Calculations on a (010)-oriented surface of Pb3S2Se (P21/m, monoclinic) (9.0 Å thick) with DFT-PBEsol (remark: doubtful: the cells may differ in a second way, such as a distortion that only some of them made, so their differences needn't come from the stated change) yield an EA of 3.6 eV.
With DFT-HSE06, we obtain for a (110)-oriented surface of Rb3O4F (I4/mmm, tetragonal) (11.4 Å thick) (remark: doubtful) an EA of 3.8 eV.
Calculations on a (110)-oriented surface of HgZn2S3 (P21, monoclinic) (11.4 Å thick) with DFT (LDA) yield an EA of 4.5 eV.
Calculations on a (11-20)-oriented surface of Cu2FeAlO4 (P-3m1, trigonal) (4.2 Å thick) with DFT-PBEsol (remark: doubtful) yield an EA of 4.3 eV.
Calculations on Al substituting for Mn in a sheet of CaMnCl4 (1 in 6) with DFT-r2SCAN yield an EA of 3.4 eV.
With DFT-HSE06, we obtain for a (10-10)-oriented surface of Na3Ba3As2Bi (P-62m, hexagonal) (14.2 Å thick) an EA of 1.6 eV.
With HISS, we obtain for a (010)-oriented surface of Pb4SnSe2Te3 (Imm2, orthorhombic) (9.5 Å thick) an EA of 3.6 eV.
With DFT-HSE06, we obtain for the (100) surface of ZrMoO4 (Cmmm) (6.7 Å film) (remark: doubtful) an EA of 4.5 eV.
With N12, we obtain for a (11-20)-oriented surface of Ti2Ru3Sb2 (R3m, rhombohedral) (4.4 Å thick) an EA of 3.7 eV.
With DFT-PBEsol, we obtain for a (100)-oriented surface of Ca4GeS5 (I4, tetragonal) (4.4 Å thick) an EA of 3.2 eV.
With DFT-PBEsol, we obtain for a film, in (001) orientation, of NbGaF6 (≈13-Å-thick layer, indices in the ordered crystal's lattice basis) an EA of 4.5 eV.
With r2SCAN+SOC, we obtain for the (010) surface of AgGeSiP3 (Cm) (3.8 Å film) an EA of 4.4 eV.
With HSE12s, we obtain for a neutral Va_{Se} center in a sheet of Mg2SeI2 (35 atoms/cell) an EA of 3.2 eV.
With DFT (LDA), we obtain for a (010)-oriented surface of InGaPAs (Pmm2, orthorhombic) (18.3 Å thick) an EA of 4.4 eV.
With DFT-HSE06, we obtain for a (010)-oriented surface of Rb2ZrCl4Br2 (C2/m, monoclinic) (3.6 Å thick) an EA of 3.0 eV.
Calculations on a (110)-oriented surface of NaCl-type tin(II) selenide (12.6 Å thick) with optB88-vdW yield an EA of 4.1 eV. Experimentally, SnSe (orthorhombic (GeS-type, Pnma)) has an electron affinity of 4.03 eV ((100) face, photoemission plus optical absorption).